Crystal & Space group & Case & Method & Remark & ω$_{max}$(Γ) [cm-1] & measured \\
\hline
F$_6$IrNaTl$_2$ & Fm$\bar{3}$m & - & DFT-PBEsol & without LO-TO splitting & 557 & - \\
Hf$_5$Zn & P$\bar{6}$2m & - & PET-OMAD-S (machine-learned potential) & without LO-TO splitting & 149 & - \\
RbClF6 & R-3m & - & DFT-PBEsol & without LO-TO splitting & 590 & - \\
MnP-type PdSi & Pnma & -1.2% biaxial strain in the (100) plane & DFT-HSE06 & without LO-TO splitting & 396 & - \\
ZnCd2Se3 & P3m1 & -3% uniaxial strain along [0001] & PET-OMAD-S (machine-learned potential) & without LO-TO splitting & 232 & - \\
AlGa3Se6 & P1 & - & DFT-r2SCAN & without LO-TO splitting & 401 & - \\
Mo$_2$S$_2$Se$_4$W & Cm & [010] axis strained uniaxially by +1.2% & rVV10 & without LO-TO splitting & 382 & - \\
La3Se2SF3 & R32 & on the lattice of Y3Se2SF3 & DFT-PBEsol & without LO-TO splitting & 456 & - \\
CdZn2S2Se & C222 & +1% biaxial strain in the (001) plane & HISS & without LO-TO splitting & 325 & - \\
NaAgC2 & P4/mmm & - & vdW-DF2 & without LO-TO splitting & 1964 & highest zone-centre phonon 1965 cm⁻¹ (powder, Raman) \\
AgF$_5$Fr & C2/m & - & PET-MAD-S 1.6 (machine-learned potential) & without LO-TO splitting & 612 & - \\
GeMoSi$_3$V & Cm & +1.5% (100) biaxial strain & DFT-PBEsol & without LO-TO splitting & 400 & - \\
Ag$_2$FrRbTe$_2$ & P$\bar{3}$m1 & - & AM05 & without LO-TO splitting & 133 & - \\
I$_2$KTl & R3m & [11$\bar{2}$0] axis strained uniaxially by +3% & DFT-HSE06 & without LO-TO splitting & 101 & - \\
CuGaHg$_2$STe$_3$ & Cm & +3.6% (001) biaxial strain & DFT-r2SCAN & without LO-TO splitting & 277 & - \\
AgAu$_6$Li & Cmmm & [010] axis strained uniaxially by +0.75% & DFT-PBEsol & without LO-TO splitting & 290 & - \\